Computed values

Calculations on anti-CdCl2-type cesium oxide (space group R-3m) with DFT (PBEsol) yield a volume of 33.8 Å³/atom. When it is measured, the volume is 33.10 Å³/atom (diffraction).
Calculations on lead metasilicate (PbSiO3) (space group Pm-3m) (under biaxial strain of +1.6% in the (111) plane, other dimensions fixed) with PBE+D3(BJ) yield a mean electronic relative permittivity of 5.931, a long-wavelength refractive index (mean over directions) of 2.435 and a birefringence (extraordinary less ordinary index) of 0.002. In experiments on unstrained PbSiO3 (alamosite, P2/c), the size of the birefringence is 0.021 (single crystal, at 589 nm). In experiments on unstrained PbSiO3 (monoclinic), the refractive index is 1.961 (at 589 nm, anisotropic crystal).
Calculations on a two-dimensional crystal of Al6Te3SeS2 with DFT-LDA (remark: doubtful) yield an ionization energy of 5.68 eV.
With DFT-LDA, we obtain for MgGeO2 (space group Cmc21) (remark: doubtful: it includes the strain energy of another functional's geometry) an energy of formation of -2.00 eV/atom.
Calculations on a two-dimensional crystal of ZrSSe with MS2 yield a hole mass (harmonic mean over directions) of 0.239 m_e.
Calculations on PbSiC2 (space group P-4m2) (lattice fixed to that of SnSiC2) with PBE+D3 yield a theoretical smallest direct gap of 1.385 eV.
With PET-OMAD-S (machine-learned potential), we obtain for InBAl2N4 (space group Cm) an energy of formation of -0.77 eV/atom.
With PET-MAD-S 1.6+D3(BJ) (machine-learned potential), we obtain for Al4PAs2Sb (space group Cm) an energy of formation of -0.49 eV/atom.
With DFT (PBEsol), we obtain for NbSiC2 (space group P3m1) (remark: without LO-TO splitting) a top optical phonon of 776 cm-1.
With DFT (PBEsol), we obtain for Sc3SnN (space group Pm-3m) a density of 5.185 g/cm³, a mean distance to the nearest neighbour of 2.387 Å, a lattice constant a of 4.409 Å and a mean distance from the N site to its 6 nearest neighbours of 2.204 Å.
With DFT (PBEsol), we obtain for Co3NiSi8 (space group C2/m) (under biaxial strain of +3% in the (100) plane, other dimensions fixed) a density of states within about 0.4 eV of the Fermi level of 0.300 states/eV per atom, an energy relative to the unstrained cell of 29.64 meV/atom and a mean in-plane stress, positive in tension of 11.68 GPa.
With PBE+D3(BJ), we obtain for Fe2PBr (space group P4mm) (ISPIN = 1) a density of states within about 0.4 eV of the Fermi level of 0.875 states/eV per atom.
With DFT (PBE), we obtain for titanium monosulfide (TiS) (space group P63/mmc) a density of states within about 0.2 eV of the Fermi level of 0.561 states/eV per atom.
With DFT (PBEsol), we obtain for rock salt lanthanum nitride (space group Fm-3m) (under +3% shear between [110] and [001]) an energy relative to the unstrained cell of 3.557 meV/atom and a shear stress of 2.105 GPa.
With HSE06@PBE, we obtain for WMoTe4 (space group P-6m2) (under biaxial strain of +3% in the (0001) plane, other dimensions fixed) a theoretical band gap of 0.94 eV.
Calculations on In3GaBi4 (space group P-43m) with DFT (PBE) (remark: doubtful: it includes the strain energy of another functional's geometry) yield an energy of formation of 0.02 eV/atom.
With DFT (PBEsol), we obtain for GeSi5N8 (space group Pm) ((001) in-plane biaxial strain of -2%) a longest distance from Si to its first shell of neighbours of 1.756 Å and a strain normal to the (001) plane of 1.488 %.
Calculations on CrZrCN (space group R3m) (under biaxial strain of -1.5% in the (0001) plane, other dimensions fixed) with DFT (PBEsol) (remark: not the ground state) yield a density of states within about 0.2 eV of the Fermi level of 0.630 states/eV per atom, a mean Fermi velocity of 2.818 10⁵ m/s, a spin polarisation near the Fermi level of 51.50 %, a largest spin moment on one atom of 2.006 μB, an energy relative to the unstrained cell of 9.148 meV/atom and a mean in-plane stress, positive in tension of -9.179 GPa.
Calculations on FeNiB2 (space group Amm2) (+0.75% uniaxial strain parallel to [100]) with PET-OMat-S (machine-learned potential) yield an energy relative to the unstrained cell of 0.381 meV/atom and a uniaxial stress, positive in tension of 2.053 GPa.
With SevenNet-0 (machine-learned potential), we obtain for LuSc3Ga2Al2O12 (space group R3) (-1.2% uniaxial strain parallel to [0001]) an energy relative to the unstrained cell of 0.880 meV/atom and a uniaxial stress, positive in tension of -2.185 GPa.
With r2SCAN meta-GGA, we obtain for a two-dimensional crystal of Nb2SeTe3 a density of states within about 0.2 eV of the Fermi level of 0.758 states/eV per atom.
Calculations on HfWO4 (space group P4/mmm) with r2SCAN meta-GGA yield a volume of 10.3 Å³/atom.
Calculations on MnFeNi2 (space group P4/mmm) with DFT (PBE) yield a lattice constant a of 3.575 Å, a lattice constant c of 3.573 Å, a density of 8.298 g/cm³ and a mean distance to the nearest neighbour of 2.527 Å.
With DFT (PBEsol), we obtain for TlAlPAs (space group Cc) (lattice fixed to that of InAlPAs) a theoretical smallest direct gap of 0.566 eV.